PBEsol run on Ge1 Sn3 Te4 (space group R3m, no. 160), uniaxial [11-20] strain of -3.6% finished: mean transverse strain = 1.260 %
PBE+D3(BJ) run on K1 O3 Rb1 Sn2 (space group R-3m, no. 166), ε_biax = +1.6% in the (0001) plane, all other strains zero finished: energy relative to the unstrained cell = 3.403 meV/atom, mean in-plane stress, positive in tension = 1.435 GPa
PBEsol run on MnFePd3Ni3 (space group P-4m2), -1% biaxial strain in the (001) plane finished: lattice constant a = 3.642 Å, lattice constant c = 7.488 Å, density = 10.13 g/cm³, mean distance to the nearest neighbour = 2.542 Å, shortest distance from Pd to its first shell of neighbours = 2.544 Å, longest distance from Pd to its first shell of neighbours = 2.702 Å
PBE run on Co2 Si2 Zr1 (space group I4/mmm, no. 139), uniaxial [001] strain of -1.5% finished: volume = 13.5 Å³ per atom
MACE-MPA-0 (machine-learned potential) run on B3Al2As5 (space group C2) finished: shear modulus (Hill average) = 41.49 GPa, Young's modulus (Hill average) = 106.8 GPa, Poisson's ratio (Hill average) = 0.286, Vickers hardness (empirical estimate) = 6.265 GPa, longitudinal speed of sound in a polycrystal = 5.603 km/s, transverse speed of sound in a polycrystal = 3.065 km/s
PBE run on VNbSe4 (space group Cmmm), -1% biaxial strain in the (001) plane finished: calculated band gap = 0.00 eV
PET-OMat-S (machine-learned potential) run on Ni5AuZn6 (space group Pmmm) (remark: without LO-TO splitting) finished: top optical phonon = 239 cm⁻¹
PBE run on Al1 H4 K1 (space group I-4m2, no. 119) finished: energy of formation = -0.14 eV per atom [lab value: Al1 H4 K1 (Pnma): formation enthalpy -183.7 kJ/mol (single crystal, 298 K)]
TPSS run on Cd2 Mg3 Se3 Te2 (space group R3m, no. 160) finished: mean electron mass = 0.15 electron masses
PBE run on TiW (space group Pm-3m), +2.4% uniaxial strain along [111] finished: density of states within about 0.2 eV of the Fermi level = 1.704 states/eV per atom, mean Fermi velocity = 4.343 10⁵ m/s, energy relative to the unstrained cell = 4.381 meV/atom, uniaxial stress, positive in tension = 3.667 GPa
MACE-MPA-0 (machine-learned potential) run on Ru5 Ta3 W2 (space group P4/mmm, no. 123) finished: bulk modulus = 238 GPa
PBEsol run on As1 Cu4 Mg4 P3 (space group P-43m, no. 215) (remark: doubtful: it includes the strain energy of another functional's geometry) finished: energy of formation = -0.35 eV per atom
LDA run on In3 Sb1 Te6 (space group R3m, no. 160), cell parameters taken from Bi3SbTe6 (remark: doubtful) finished: density of states within about 0.2 eV of the Fermi level = 0.278 states/eV per atom
PET-OMat-S (machine-learned potential) run on sudburyite (PdSb), P63/mmc symmetry prior to optimization finished: volume = 21.1 Å³ per atom [lab value: volume 20.10 Å³/atom (diffraction)]
PBEsol run on As2 Cd2 Sc1 Ta1 (space group F222, no. 22) finished: mean distance to the nearest neighbour = 2.776 Å, lattice constant a = 5.280 Å, lattice constant b = 8.980 Å, lattice constant c = 9.320 Å, mean distance from the Cd site to its 10 nearest neighbours = 2.928 Å
PBEsol run on As3 Ga1 In4 P2 (space group Imm2, no. 44), +3% isotropic strain within the (100) plane finished: energy relative to the unstrained cell = 17.37 meV/atom, mean in-plane stress, positive in tension = 3.402 GPa
PBE+D3(BJ) run on S4 Ti1 Zr1 (space group P-3m1, no. 164) finished: volume = 19.9 Å³ per atom
PBEsol run on Ag2CuAl2 (space group I4/mmm) (remark: doubtful) finished: density of states within about 0.2 eV of the Fermi level = 0.197 states/eV per atom
r2SCAN run on I2 O2 Sr1 Zr1 (space group P4mm, no. 99) finished: calculated band gap = 1.55 eV
PBE run on O3 Sr1 Ti1 (space group P4mm, no. 99) finished: calculated smallest direct gap = 2.325 eV [lab value: O3 Sr1 Ti1 (cubic perovskite): smallest direct gap 3.75 eV (Γ-Γ)]
PBE run on Y2NiSiO6 (space group P4/mmm) finished: density = 5.783 g/cm³, mean distance to the nearest neighbour = 1.945 Å, lattice constant a = 3.692 Å, lattice constant c = 7.596 Å, mean distance from the Y site to its 12 nearest neighbours = 2.645 Å
PBE run on LaCuOSe (space group P4/nmm), +2% biaxial strain in the (110) plane finished: lattice constant a = 4.086 Å, lattice constant c = 9.019 Å, density = 6.563 g/cm³, mean distance to the nearest neighbour = 2.467 Å, shortest distance from Se to its first shell of neighbours = 2.542 Å, longest distance from Se to its first shell of neighbours = 2.542 Å [lab value: unstrained LaCuOSe (P4/nmm): a = 4.067, c = 8.801 Å]
LDA run on CoZnO2 (space group P3m1), -3% biaxial strain in the (0001) plane (remark: not the ground state; doubtful: the average over energy may be far from the value at the Fermi level itself, and can even change the other way) finished: density of states within about 0.2 eV of the Fermi level = 0.690 states/eV per atom
LDA run on Cd1 O2 Sn1 (space group P4mm, no. 99), cell parameters taken from SnZnO2 finished: calculated band gap = 0.32 eV